Calculated properties

| formula | space group | system | experiment | theory | remark | result |
|---|---|---|---|---|---|---|
| TaVO5 | Pmn21 | (1 0 0) face, 3.8 Å thick film | - | HSEsol | - | electron affinity (EA) 4.39 eV |
| 2H-tungsten ditelluride | - | ultrathin sheet, layer count 4 | - | LDA | - | theoretical lowest direct bandgap 1.009 eV |
| ditantalum silicide | I4/mcm | (1 0 1) face, 7.8 Å thick film | - | PBE | - | mean density of states in a window of roughly ±0.2 eV centred on E_F 0.778 states/eV per atom |
| Ti2SiGe | C2/m | neutral Si on the Ge site, +2.4% biaxial strain in the (001) plane of the ordered structure, 36-atom supercell | - | PBE | - | average outward movement of the atoms coordinating the defect site -0.047 Å; largest displacement magnitude among host-lattice atoms 0.366 Å |
| rock-salt strontium selenide | Fm-3m | - | volume = 30.23 Å³/atom (diffraction) | PBEsol | - | cell volume per atom 29.9 Å³ per atom |
| Co | Fm-3m | Ni substituting for Co, 1 in 27 | - | PBEsol | - | a-axis length 3.469 Å; average distance from the dopant site to its 12 nearest neighbors 2.458 Å; change in cell volume per atom -0.054 % |
| GST124 | R3m | neutral missing Ge atom, 28-site supercell | - | LDA | - | theoretical largest energy gap near the Fermi level 0.288 eV; theoretical highest occupied to lowest unoccupied eigenvalue gap 0.000 eV |
| BiRuO3 | R3c | (11-20) face, 11.6 Å thick film | - | PBE | - | mean density of states in a window of roughly ±0.2 eV centred on E_F 0.654 states/eV per atom |
| GeSi5N8 | I-4 | neutral interstitial Li, 28-atom supercell, referenced to the pure elements | - | SevenNet-0 (machine-learned potential) | - | defect formation enthalpy ΔH_f 1.75 eV |
| HfTi3N4Cl4 | Cmm2 | ultrathin sheet, 1-layer | - | PBE+D3(BJ) | doubtful | IP 6.55 eV |
| Mg2Bi3SbO12 | Cmm2 | - | - | PBEsol | - | G_H 68.76 GPa; Young's modulus (Voigt–Reuss–Hill average) 177.5 GPa; highest Γ-point phonon frequency of the simulation cell 684.3 cm^-1; E_mix (ref. MgBi2O6 and MgSb2O6, both P42/mnm) 3.049 meV per atom; Poisson's ratio (Hill) 0.291; isotropic aggregate V_P 5.640 km/s |
| LaFe2AsN | Cmcm | - | - | PBEsol | - | ΔE_f -0.83 eV/atom |